Within DFT (PBEsol), AlPd₂Cu [P4/mmm] is found to have an elastic Debye temperature of 405.4 K.
TiCoGe [P6₃mc] was studied in DFT (PBEsol), where its density of states within about 0.2 eV of the Fermi level equals 1.011 states/eV per atom, its shear modulus (Hill average) equals 66.15 GPa, its Young's modulus (Hill average) equals 175.3 GPa, its energy relative to the P-62m structure equals 36.36 meV/atom, its Poisson's ratio (Hill average) equals 0.325 and its longitudinal speed of sound in a polycrystal equals 5.900 km/s.
Within DFT (r2SCAN), CuNb₂O₆ [P4₂/mnm] is found to have a net moment of 0.11 μB/atom.
Ti₃Co₂Cu₂Al [Pmm2] was studied in PET-OMat-S (machine-learned potential), where its energy of formation equals -0.19 eV/atom.
MgCdCu₃Ga [P6₃mc] was studied in MS0, where its volume equals 14.3 Å³/atom.
Within PET-OMat-S (machine-learned potential), Zr₄Pt₂NiPd [P1] (P1 ordered phase, 56% dissimilar pairs) is found to have a volume of 18.6 Å³/atom.
C₂₂H₂₄S₂ [P-1] (at 1.5 GPa) was studied in M08-SO, where its calculated smallest direct gap equals 5.688 eV.
Ni₇LiCu₄ [Pmm2] was studied in DFT (r2SCAN), where its density of states within about 0.4 eV of the Fermi level equals 0.842 states/eV per atom, its spin polarisation near the Fermi level equals -57.21 % and its largest spin moment on one atom equals 0.583 μB.
Cu4S3 [I41/amd] was studied in DFT (r2SCAN), where its energy of formation equals -0.14 eV/atom.
Ge₁₀SiC [Cm] was studied in DFT (r2SCAN), where its volume equals 20.5 Å³/atom.
Within DFT (r2SCAN), PdTa₂O₆ [P4₂/mnm] is found to have an energy of formation of -2.41 eV/atom.
NbRu₃ [I4/mmm] (uniaxially strained by -2.4% along [001]) was studied in r²SCAN+rVV10, where its density of states within about 0.2 eV of the Fermi level equals 1.031 states/eV per atom, its mean Fermi velocity equals 4.575 10⁵ m/s, its energy relative to the unstrained cell equals 7.191 meV/atom and its uniaxial stress, positive in tension equals -5.975 GPa.
cubic antiperovskite Ba₃SnO was studied in SevenNet-0 (machine-learned potential), where its volume equals 33.7 Å³/atom. When it is measured, the volume is 32.34 Å³/atom (diffraction).
Mg₃LuSc₂N₃O₃ [C2/m] was studied in DFT (r2SCAN), where its volume equals 11.0 Å³/atom.
Within DFT (LDA), ordered Zr₀.₇₅Ti₀.₂₅Te₂ [R-3m] (at 1 GPa) (remark: doubtful) is found to have a density of states within about 0.4 eV of the Fermi level of 0.397 states/eV per atom.
Within AM05, CuNiSn [P-62m] is found to have a density of states within about 0.2 eV of the Fermi level of 0.460 states/eV per atom.